AlInSb2 (P-4m2, No. 115), (001)-plane biaxial strain: +1%
functional: PBEsol+SOC
theoretical minimum vertical band gap: 0.232 eV

AlInS2 (C2/c, No. 15), same cell size and shape as InAlSe2
functional: hybrid DFT (HSE06)
theoretical minimum vertical band gap: 1.474 eV

PbAgSeF (P4/nmm, No. 129)
functional: RS-DDH
theoretical minimum vertical band gap: 2.304 eV

barium orthostannate (P21/m, No. 11), at a pressure of 4 GPa
functional: vdW-DF3-opt1
theoretical minimum vertical band gap: 2.952 eV

Zn4HgS2Se3 (R3m, No. 160)
functional: hybrid DFT (HSE06)
theoretical minimum vertical band gap: 1.801 eV

Sn3Rh3Zr3Li2Na (Imm2, No. 44)
functional: DFT (LDA)
theoretical minimum vertical band gap: 1.343 eV

Al3Ga5P8 (P3m1, No. 156), same cell size and shape as Ga5Al3As8
functional: hybrid DFT (HSE06)
theoretical minimum vertical band gap: 2.004 eV

zinc orthotitanate (C2/m, No. 12), same cell size and shape as Zn2HfO4
functional: DD-RSH-CAM
theoretical minimum vertical band gap: 5.006 eV
measured: unstrained Zn2TiO4 (cubic inverse spinel, Fd-3m): optical gap 3.56 eV (direct Tauc plot, phase assigned within multiphase powder, diffuse reflectance Tauc plot)

Ga2CuAgO4 (P-6m2, No. 187)
functional: DFT (LDA)
theoretical minimum vertical band gap: 1.130 eV

VAg2PO6 (C2/m, No. 12), at a pressure of 6 GPa
functional: r2SCAN+D3(BJ)-ATM
theoretical minimum vertical band gap: 2.000 eV

GaCdNaTe3 (Cm, No. 8)
functional: DFT (LDA)
theoretical minimum vertical band gap: 0.395 eV

AlN (P42/mnm), +3% uniaxial strain along [110]
functional: hybrid DFT (HSE06)
theoretical minimum vertical band gap: 5.119 eV
measured: AlN (F-43m): smallest direct gap 5.93 eV (film, spectroscopic ellipsometry)

GaRb3H6 (Fm-3m, No. 225)
functional: DSH
theoretical minimum vertical band gap: 4.746 eV

SnMgCuAgTe4 (I-4, No. 82), -1% uniaxial strain parallel to [001]
functional: B3PW91
theoretical minimum vertical band gap: 1.138 eV

cadmium germanium phosphide chalcopyrite, (001) in-plane biaxial strain of +1%, no out-of-plane cell relaxation
functional: SCAN+rVV10
theoretical minimum vertical band gap: 1.033 eV
measured: unstrained CdGeP2 (I-42d): band gap 1.8 eV

Si4GeSn3 (Cm, No. 8), -2% uniaxial strain parallel to [100]
functional: DFT (r2SCAN)
remark: doubtful: the gap is so narrow that the bands may be crossed or inverted
theoretical minimum vertical band gap: 0.051 eV